First-principles data

HISS+SOC gives Pb3S2Se in C2/c, monoclinic ((001) in-plane biaxial strain of -1.6%) (remark: doubtful: the gap is so narrow that the bands may be crossed or inverted) a calculated E_g of 0.10 eV.
BEEF-vdW gives Hg4Zn2S3Se3 in P3m1 (-2.25% biaxial strain in the (0001) plane) a strain energy of 6.848 meV atom⁻¹ and a ⟨σ_∥⟩ (tension positive) of -1.769 GPa.
HSE06 gives Ti2VSi2Ge in Cmmm, orthorhombic (remark: without LO-TO splitting) a highest-frequency Γ mode without LO–TO splitting of 401 cm^-1.
In the lab, NaNO2 (Imm2) shows an optical gap of 3.14 eV (single crystal, 298 K, approximate, optical absorption edge). HSEsol predicts that NaNO2 in Amm2, orthorhombic has a calculated E_g (direct) of 3.211 eV.
r2SCAN predicts that V2Mo in P-3m1 has an electronic DOS in a window of about ±0.2 eV centered on the Fermi energy of 1.078 states/eV per atom, a Fermi velocity averaged over the Fermi surface of 3.498 10⁵ m/s, a polarization-averaged intraband plasma energy of 5.823 eV, a bare in-plane plasma frequency ω_p,ab of 5.979 eV, a c-axis Drude plasma frequency of 5.496 eV and a bulk resistivity × MFP, directional mean of 6.594 10⁻¹⁶ Ω m².
r²SCAN-L gives ordered Ge0.25Si0.75 in P-4m2, tetragonal an atomic volume of 20.7 A^3/atom.
r2SCAN gives the Ta-Pd compound TaPd in P4/nmm, tetragonal ((001) in-plane biaxial strain of +1.5%) an electronic DOS in a window of about ±0.2 eV centered on the Fermi energy of 0.507 states/eV per atom, a Fermi velocity averaged over the Fermi surface of 4.714 10⁵ m/s, a strain energy of 6.970 meV atom⁻¹ and a ⟨σ_∥⟩ (tension positive) of 4.557 GPa.
HISS gives Cd3Hg2SSe4 in R3m, rhombohedral an atomic volume of 27.9 A^3/atom.
PBEsol gives the Nb-Os compound Nb11Os in Immm, orthorhombic an atomic volume of 17.1 A^3/atom.
PBEsol predicts that Li2LaS3 in P-3m1 (remark: without LO-TO splitting) has a highest-frequency Γ mode without LO–TO splitting of 269 cm^-1.
PBEsol gives ordered Sn0.125Si0.875 in P-4m2, tetragonal ((001) in-plane biaxial strain of +0.5%) a calculated E_g of 0.15 eV.
When unstrained CdSe (P63mc) is measured, the band gap is 1.7 eV (bulk). r2SCAN predicts that cadmium selenide (CdSe) in R3m, rhombohedral (under uniaxial strain of -2% in the [1-100] direction) has a calculated E_g (direct) of 1.031 eV.
vdW-DF gives InGeTe2 in R-3m, rhombohedral an atomic volume of 32.2 A^3/atom.
PBEsol predicts that hafnium nitride (Hf3N4) in C2/m, monoclinic ((001) in-plane biaxial strain of -0.75%) (remark: doubtful) has an average high-frequency dielectric constant of 10.23 and a polarization-averaged long-wavelength refractive index of 3.199.
HSE06 gives the Ti-Al compound Ti4Al3 in I4/mmm, tetragonal (in the unit cell of V4Al3) a calculated E_g of 0.00 eV.
HSE06 gives Ir2Ga3 in P-3m1 a K_0 of 189 GPa.
r2SCAN gives magnesium vanadium nitride (Mg2VN3) in C2/c, monoclinic an average distance from the V site to its 5 nearest neighbors of 1.933 angstrom.
r²SCAN+D3(BJ) gives P8Se3S in P1 a highest zone-center phonon frequency of the computed cell of 506.7 cm^-1 and an E_mix (ref. P2Se and P2S, both C2/m) of 0.334 meV atom⁻¹.
PBEsol predicts that silver copper indium telluride (AgCuIn2Te4) in I-42m, tetragonal ((001) in-plane biaxial strain of -1%) has a lowest optical phonon frequency at Γ (imaginary shown as negative) of 36.05 cm^-1.
r2SCAN gives the Sr-Rh-Zn compound SrRhZn in P4/nmm, tetragonal an atomic volume of 22.3 A^3/atom.
SCAN predicts that ordered Ga0.5Al0.5Bi in R3m, rhombohedral has an electronic DOS in a window of about ±0.2 eV centered on the Fermi energy of 0.052 states/eV per atom.
PBEsol gives the Co-Pt-Zn-Cd compound Co2Pt8ZnCd in I4/mmm, tetragonal (pressurized to 5 GPa) a lowest optical phonon frequency at Γ (imaginary shown as negative) of 60.89 cm^-1.
optB86b-vdW predicts that tantalum titanium nitride (TaTiN2) in Pmma, orthorhombic (in the unit cell of TaMoN2) has an electronic DOS in a window of about ±0.2 eV centered on the Fermi energy of 0.470 states/eV per atom.
As measured, unstrained GeTe (Fm-3m) has a volume of 27.27 Å³/atom (diffraction). PET-MAD-S 1.6 (machine-learned potential) predicts that alpha-GeTe in R3m, rhombohedral ((0001) in-plane biaxial strain of -0.5%) has an atomic volume of 27.7 A^3/atom.
r2SCAN gives YInCO in P63mc, hexagonal an ε(0) of 20.0.
LDA gives MgZnI3Br in P1 (remark: doubtful) a m_h* (harmonic average over directions) of 1.109 m_e.
PBEsol gives spinel CdAl2O4 (applied [110]–[001] shear of +4.5%) a lowest optical phonon frequency at Γ (imaginary shown as negative) of 136.0 cm^-1, an average high-frequency dielectric constant of 3.782 and a polarization-averaged long-wavelength refractive index of 1.945.
PBEsol+U predicts that Sr2Cu3O5 in Cmmm has an electronic DOS in a window of about ±0.2 eV centered on the Fermi energy of 0.308 states/eV per atom.
PBEsol predicts that sodium potassium oxide (NaKO) in R3m, rhombohedral has a Voigt–Reuss–Hill shear modulus of 16.67 GPa, an E_VRH of 42.32 GPa, an elastic stiffness coefficient c11 of 66.88 GPa, an elastic stiffness coefficient c12 of 20.58 GPa and an elastic stiffness coefficient c13 of 19.75 GPa.
HSE06 gives the Pt-Cu compound PtCu in P4/nmm, tetragonal (remark: doubtful: it includes the strain energy of another functional's geometry) a ΔH_f of -0.13 eV per atom.
r²SCAN+SOC gives the Y-Lu-Ru-In compound YLu5Ru4In2 in I4/mmm, tetragonal a calculated E_g of 0.00 eV.
HSE06 gives hafnium tantalum nitride (HfTa5N6) in P-6m2, hexagonal (in the unit cell of HfZr5N6) a calculated E_g of 0.00 eV.